| crystal | symmetry | case | method | cell volume per atom [A^3/atom] | measured |
|---|---|---|---|---|---|
| HSbS2 | C2/m | - | HSE06+D3(BJ) | 20 | - |
| Sr₂Na₂AsPO₈ | Amm2 | - | r2SCAN | 15 | - |
| InAlP₂ | R3m | - | AM05 | 23 | - |
| HfMo₂N | Cmmm | - | PBEsol | 14 | - |
| SnGe3 | R-3m | +3% uniaxial strain along [11-20] | AM05 | 27 | - |
| Mn₃FeNi₂ | P4/mmm | - | r2SCAN | 13 | - |
| Cd₃Hg₂Zn₂Se₇ | R3m | - | PET-OMat-S (machine-learned potential) | 28 | - |
| ZrFe₄Au | F4̄3m | -1.5% (001) biaxial strain | HISS | 15 | - |
| Ca₂AgCd | Fm3̄m | - | rev-vdW-DF2 | 26 | - |
| perovskite MgGeO3 | Pnma | - | PET-MAD-S 1.6 (machine-learned potential) | 9 | MgGeO3 (C2/c): volume 10.88 Å³/atom (293 K, diffraction) |
| Na₂AuH₅ | I4mm | - | PBEsol | 12 | - |
| Hf5Ag | P4/mmm | - | MS2 | 21 | - |